DFT results

Within PET-MAD-S 1.6 (machine-learned potential), C40 CrSi2 (P6222) (-2% biaxial strain in the (0001) plane) is found to have an energy difference ΔE with respect to the unstrained lattice of 11.37 meV atom⁻¹ and an average in-plane stress (σxx + σyy)/2 (tensile > 0) of -8.322 GPa.
V₃TiC₂Ge₂ (P3m1) was studied in PBEsol, where its elastic constant C44 equals 158.7 GPa, its VRH Poisson's ratio equals 0.267, its longitudinal sound speed in the polycrystalline material equals 7.198 km/s, its transverse wave speed cT in a polycrystalline solid equals 4.058 km/s and its ΘD (elastic) equals 589.3 K.
Within HISS, CsRbNaAlH₆ (F4̄3m) ((001) biaxial strain, ε = +0.5%) is found to have a theoretical direct gap Eg,dir of 4.140 eV.
Within r2SCAN, TiTaP (Pmmn) is found to have a theoretical VBM–CBM gap of 0.00 eV.
In₂B₂P₃Sb (R3m) was studied in PET-OMAD-S (machine-learned potential), where its lowest zone-center optical phonon frequency (negative if imaginary) equals 40.24 1/cm.
Within PET-MAD-S 1.6 (machine-learned potential), LaSnSbO₆ (P312) is found to have a G_VRH of 59.52 GPa, an E_Hill of 155.4 GPa, an elastic constant C11 of 256.4 GPa, an elastic constant C12 of 124.2 GPa, an elastic constant C13 of 85.79 GPa and an elastic constant C33 of 151.5 GPa.
Within r2SCAN+SOC, Pd₈Te (I4/mmm) (-2% [001] uniaxial strain) is found to have a theoretical VBM–CBM gap of 0.00 eV.
Within HSE06, ordered Sc₃Ta₀.₅Nb₀.₅O (Fm3̄m) is found to have a bulk modulus K of 109 GPa.
Y2W2O9 (P-1) was studied in HISS, where its theoretical VBM–CBM gap equals 5.13 eV.
Ga₄Al₂BP₇ (R3m) was studied in PBEsol (remark: without LO-TO splitting), where its maximum zone-center phonon frequency (no LO-TO splitting) equals 717 1/cm.
Within TPSS, YAl2 (P6/mmm) (+2% biaxial strain in the (0001) plane, other dimensions held) is found to have a theoretical VBM–CBM gap of 0.00 eV. In the lab, unstrained YAl2 (Fd-3m) shows a band gap of 0 eV (a metal, no gap).
Within r2SCAN, copper(II) cyanamide (Cmcm) (keeping the NiCN₂ lattice) (remark: doubtful: the cells may be in different spin or electronic states, so their differences needn't come from the stated change) is found to have a maximum zone-centre vibrational frequency of the computational cell of 1993 1/cm.
Within HSE06, KSc2BiO6 (R3) (at 8 GPa) is found to have a theoretical VBM–CBM gap of 2.93 eV.
Within rVV10, AsSeCl (P21/m) is found to have a formation energy of -0.46 eV per atom.
ordered In₁.₅Ga₀.₅S₁.₅Se₁.₅ (R3) was studied in PBEsol (remark: without LO-TO splitting), where its maximum zone-center phonon frequency (no LO-TO splitting) equals 283 1/cm.
Within PET-OMAD-S (machine-learned potential), Na₈SeO₃ (Pm3̄m) is found to have a G_VRH of 21.43 GPa, an E_Hill of 54.00 GPa, a maximum zone-centre vibrational frequency of the computational cell of 325.6 1/cm, a VRH Poisson's ratio of 0.260, a longitudinal sound speed in the polycrystalline material of 5.114 km/s and a transverse wave speed cT in a polycrystalline solid of 2.913 km/s.